α-PbAlO(BO3): calculated and measured properties

Volume
- calculated, vdW-DF3-opt2: 11.54 Å³/atom
- calculated, r2SCAN meta-GGA: 11.6 Å³/atom
- calculated, PBE0: 11.68 Å³/atom
- calculated, revPBE: 12.5 Å³/atom
- calculated, LAK: 11.81 Å³/atom
- calculated, r²SCAN+rVV10: 11.39 Å³/atom
- calculated, HSE06 hybrid DFT: 11.69 Å³/atom
- calculated, r²SCAN, at 300 K with vibrations: 11.73 Å³/atom
- calculated, r²SCAN+D4: 11.45 Å³/atom
- calculated, BLYP: 12.56 Å³/atom
- calculated, revTPSS: 11.59 Å³/atom
- calculated, GGA-PBE: 12.09 Å³/atom
- calculated, DFT-LDA: 11.1 Å³/atom
- calculated, PBEsol, at 300 K with vibrations, on the crystal relaxed again in that: 11.66 Å³/atom
- measured: 11.33 Å³/atom (diffraction)